Compound	Symmetry	System	Method	Remark	Result	experimental value
ZrAs2	Pnma	sheared by +6.75% between the [100] and [010] axes	PBE	-	electronic DOS in a window of about ±0.4 eV centered on the Fermi energy 0.223 states/eV per atom; E_strain 27.41 meV/atom; shearing stress (τ) 6.401 GPa	-
AlY2LaO6	P3m1	-	PBEsol	-	cell volume per atom 12.8 A^3/atom	-
AlGa3In4N8	P-4	biaxially strained by +1% in the (001) plane	GFN1-xTB (tight binding)	-	cell volume per atom 14.9 A^3/atom	-
Hf2Ba2N3H3	P-4m2	-	PET-MAD-S 1.6 (machine-learned potential)	-	wavenumber of the lowest-lying optical phonon at the Brillouin zone centre (negative if imaginary) 81.15 cm-1	-
TiHf2NbO8	Pmmm	-	PBE	doubtful: it includes the strain energy of another functional's geometry	formation enthalpy -3.12 eV/atom	-
hexagonal BN	-	-	LDA	-	formation enthalpy -1.55 eV/atom	formation enthalpy -254.4 kJ/mol (hexagonal, 298 K)
SnPbO3	I4/m	biaxially strained by -2% in the (001) plane	PBEsol	-	cell volume per atom 16.6 A^3/atom	unstrained SnPbO3 (Fd-3m): volume 15.39 Å³/atom (diffraction)
RuGe	Pm-3m	-	RPBE	-	VRH shear modulus G 67.12 GPa; E_Hill 181.2 GPa; stiffness matrix element C11 375.3 GPa; stiffness matrix element C12 114.6 GPa; stiffness matrix element C44 41.59 GPa; Poisson's ratio from the Hill-averaged bulk and shear moduli 0.350	-
Ti2CN	P4/mmm	-	PET-OMat-S (machine-learned potential)	-	formation enthalpy -1.37 eV/atom	-
Ta3VS10	Pmm2	at 1 GPa	optB88-vdW	-	electronic DOS in a window of about ±0.4 eV centered on the Fermi energy 0.465 states/eV per atom	-
ZnCdSSe	Pm	-	HSE06@PBE	-	theoretical band gap 1.84 eV	Cd0.5Zn0.5S0.5Se0.5 (wurtzite, P63mc): band gap 2.43 eV (film, 300 K, optical transmission)
Ge2Si3O10	C2	+0.5% biaxial strain in the (001) plane	rigid-ion Morse (force field)	-	E_strain 0.543 meV/atom; direction-averaged in-plane stress σip (positive for tension) 0.728 GPa	-
ZnCdLi2P2	R3m	-	PET-OMAD-S (machine-learned potential)	-	cell volume per atom 16.8 A^3/atom	-
Pt3PdGeSi3	Pm	+1.5% biaxial strain in the (100) plane	r2SCAN	-	electronic DOS in a window of about ±0.2 eV centered on the Fermi energy 0.250 states/eV per atom; E_strain 5.442 meV/atom; direction-averaged in-plane stress σip (positive for tension) 3.856 GPa	-
Zn2SSe	P3m1	biaxially strained by -1% in the (0001) plane	r2SCAN	without LO-TO splitting	top zone-centre optical mode 308 cm-1	-
In7Cu2Ag2Au	P2	biaxially strained by -1% in the (001) plane	MACE-MPA-0 (machine-learned potential)	-	E_strain 0.931 meV/atom; direction-averaged in-plane stress σip (positive for tension) -0.712 GPa	-